DFT results

At the DFT-PBEsol level, tetragonal Al4Ba (space group I4/mmm, #139) shows an average volume per atom of 22.9 A^3/atom.
According to DFT-PBEsol, chalcopyrite copper gallium diselenide has an average volume per atom of 21.5 A^3/atom. In the lab, CuGaSe2 (I-42d) shows a volume of 21.76 Å³/atom (293 K, diffraction).
At the PET-MAD-S 1.6 (machine-learned potential) level, hexagonal tungsten disilicide shows an average volume per atom of 13.3 A^3/atom. When WSi2 (I4/mmm) is measured, the volume is 13.48 Å³/atom (diffraction).
According to MACE-MPA-0 (machine-learned potential), GeHf3O8 (space group P-4m2) has an average volume per atom of 28.1 A^3/atom.
According to MACE-MPA-0 (machine-learned potential), orthorhombic AlGaInAs3 (space group Imm2, #44) has an average volume per atom of 25.5 A^3/atom.
At the vdW-DF-cx level, PtOSe (space group P3m1) shows an average volume per atom of 14.9 A^3/atom.
According to rigid-ion Morse (force field), monoclinic ordered Ge0.5Si0.5O2 (space group C2, #5) (remark: doubtful) has an average volume per atom of 19.1 A^3/atom.
According to MACE-MPA-0+D3(BJ) (machine-learned potential), monoclinic GaSc2Y3N6 (space group P2/m, #10) has an average volume per atom of 12.9 A^3/atom.
According to DFT-PBEsol, Fe2Co3 (space group C2/m) has an average volume per atom of 10.7 A^3/atom.
According to DFT-PBEsol, tetragonal SnZr2HfO8 (space group I-4, #82) has an average volume per atom of 11.1 A^3/atom.
According to DFT-r2SCAN, eta2-CuAl (space group C2/m, #12) has an average volume per atom of 13.7 A^3/atom. In the lab, it shows a volume of 14.03 Å³/atom (diffraction).
At the PET-OMAD-S+D3(BJ) (machine-learned potential) level, cubic ordered AlAs0.25P0.75 (space group P-43m, #215) shows an average volume per atom of 20.5 A^3/atom.
At the PET-OMat-S (machine-learned potential) level, monoclinic NiRuSi2 (space group P21, #4) shows an average volume per atom of 12.3 A^3/atom.
According to DFT-PBEsol, monoclinic GeCSi6 (space group Cm, #8) has an average volume per atom of 17.9 A^3/atom.
At the DFT-PBEsol level, monoclinic niobium dioxide (space group C2/m, #12) shows an average volume per atom of 13.3 A^3/atom. Measurements on NbO2 (I41/a) find a volume of 11.68 Å³/atom (diffraction).
At the DFT-r2SCAN level, tetragonal Pb3CdS2Se2 (space group I4/mmm, #139) shows an average volume per atom of 26.6 A^3/atom.
At the PET-OMAD-S (machine-learned potential) level, orthorhombic SnAl3WTi (space group Fdd2, #43) shows an average volume per atom of 19.3 A^3/atom.
At the SevenNet-0 (machine-learned potential) level, trigonal Ga3CuCo (space group P3m1, #156) shows an average volume per atom of 14.5 A^3/atom.
At the DFT (LDA) level, rucklidgeite (Bi2PbTe4) shows an average volume per atom of 32.8 A^3/atom.
According to DFT-PBEsol, trigonal Sn2K2CTe (space group P3m1, #156) has an average volume per atom of 27.4 A^3/atom.
According to PBE+D3(BJ), orthorhombic WNbSe4 (space group Pmmn, #59) has an average volume per atom of 20.4 A^3/atom.
At the PBEsol+D3(BJ) level, Na (space group Im-3m) shows an average volume per atom of 32.6 A^3/atom. Measurements on it find a volume of 37.71 Å³/atom (5 K, diffraction).
At the SCAN level, InGa5P3As3 (space group Cm) shows an average volume per atom of 22.3 A^3/atom.
According to MACE-MPA-0 (machine-learned potential), monoclinic Pt7PdGe4Si4 (space group Cm, #8) has an average volume per atom of 15.9 A^3/atom.